CH6ClNO (Pbcm): theory against experiment

Volume. Calculations give 9.69 Å³/atom with r²SCAN+rVV10. In the lab it is 10.24 Å³/atom (100 K, diffraction).